Q: What does WC give for wurtzite CdS (space group P63mc) (+1.2% biaxial strain in the (0001) plane)?
A: The calculated smallest direct gap is 1.048 eV.
In experiments on unstrained CdS (P63mc), the band gap is 2.42 eV (bulk).

Q: What does PBE0@PBE give for BiTaF8 (space group Cmmm, #65)?
A: The calculated smallest direct gap is 5.788 eV.

Q: What does PBE0@PBE give for Ba2BiTaO6 (space group R-3, #148) (+1.5% isotropic strain within the (10-10) plane)?
A: The calculated smallest direct gap is 4.250 eV.
Measurements on Ba2BiTaO6 (R-3) find a band gap of 3.2 eV (film, 40 nm, optical absorption).

Task: estimate the GGA-PBEsol result for orthorhombic tridymite (SiO2) (space group C2221, #20) ((001) in-plane biaxial strain of +1.5%, no out-of-plane cell relaxation).
Answer: calculated smallest direct gap 5.558 eV
In experiments on unstrained SiO2 (P42/mnm), the optical gap is 8.75 eV (single crystal, 290 K, optical absorption threshold).